We ran HSEsol on Al2NP (P3m1) and found that its computed smallest direct gap is 0.255 eV.
When InGa2P3 (indium gallium phosphide) (Cmc21, orthorhombic) (+1% uniaxial strain along [100]) is calculated with DFT (PBE), the computed smallest direct gap is 1.038 eV.
We ran r2SCAN meta-GGA on ZnSiN2 (P3m1) (+1.2% biaxial strain in the (0001) plane) and found that its computed smallest direct gap is 0.882 eV.
We ran B3LYP on ScGe2SbTe5 (P3m1) (-0.8% biaxial strain in the (0001) plane) (remark: doubtful: the step to a band edge, which was taken from another method's bands, may not hold here) and found that its computed smallest direct gap is 1.141 eV.
In experiments on Ba2BiNbO6 (double perovskite, R-3), the smallest direct gap is 3.24 eV (film, UV-vis transmission and reflection). We ran HSEsol on Ba2BiNbO6 (barium bismuth niobium oxide) (Amm2, orthorhombic) and found that its computed smallest direct gap is 1.454 eV.
When LaLuAl2O6 (lanthanum lutetium aluminum oxide) (R32, rhombohedral) is calculated with HSE06 hybrid DFT, the computed smallest direct gap is 6.645 eV.
We ran DFT (PBE) on GeSi5C6 (P3m1, trigonal) and found that its computed smallest direct gap is 3.103 eV.
We ran HSE06@PBE on ordered W0.75Mo0.25O3 (Pmm2, orthorhombic) (-1.6% biaxial strain in the (001) plane) and found that its computed smallest direct gap is 1.978 eV.
When SnTeO4 (Cmmm, orthorhombic) is calculated with GW (G0W0 from PBE), the computed smallest direct gap is 2.642 eV.
In experiments on Mg0.5Zn0.5O (alloy, P63mc), the band gap is 4.5 eV (film). When ordered Mg0.5Zn0.5O (Pmn21, orthorhombic) is calculated with HSE06@PBE, the computed smallest direct gap is 3.524 eV.
We ran WC on La2PbHfO6 (lanthanum lead hafnium oxide) (R-3, rhombohedral) (at 8 GPa) and found that its computed smallest direct gap is 2.325 eV.
We ran GW (G0W0 from PBE) on Mg2ZnO3 (magnesium zinc oxide) (P-3m1, trigonal) (-0.5% uniaxial strain along [0001]) and found that its computed smallest direct gap is 5.186 eV.
We ran LDA+U on Nb2Mo2O11 (niobium molybdenum oxide) (R-3m, rhombohedral) and found that its computed smallest direct gap is 2.027 eV.
When Na2S (P63/mmc) is calculated with GW (G0W0 from PBE), the computed smallest direct gap is 3.150 eV.
We ran DFT (PBEsol) on HfSnSi2O8 (I-4m2, tetragonal) and found that its computed smallest direct gap is 2.858 eV.
We ran GFN1-xTB (tight binding) on ordered Si0.5Ge0.5 (Cm, monoclinic) (+0.8% biaxial strain in the (010) plane) and found that its computed smallest direct gap is 0.739 eV.
When MgTiTa2O8 (P2) is calculated with DFT (PBE), the computed smallest direct gap is 2.849 eV.
When HfSiO4 (C2) is calculated with DFT (PBE), the computed smallest direct gap is 4.982 eV.
We ran HSE06@PBE on Rb2PdBr4 (P4/mmm) (on the lattice of K2PdBr4) and found that its computed smallest direct gap is 2.597 eV.
When a two-dimensional crystal of GeSb2Se4 (-1% uniaxial strain in its plane, at right angles to a shortest lattice vector) is calculated with DFT-LDA (remark: doubtful: the gap is so narrow that the bands may be crossed or inverted), the computed smallest direct gap is 0.445 eV.
When La2O2Te (I4/mmm, tetragonal) is calculated with DFT-LDA, the computed smallest direct gap is 2.064 eV.
When Ag2CdSiSe4 (I-4, tetragonal) is calculated with DFT (PBEsol), the computed smallest direct gap is 0.672 eV.
We ran DFT (PBE) on ordered Hf0.5Zr0.5O2 (P-4m2, tetragonal) (+3.38% shear strain between [110] and [001]) and found that its computed smallest direct gap is 4.364 eV.
We ran HSEsol on Cu2GaBiSe4 (copper gallium bismuth selenide) (I-4, tetragonal) and found that its computed smallest direct gap is 1.886 eV.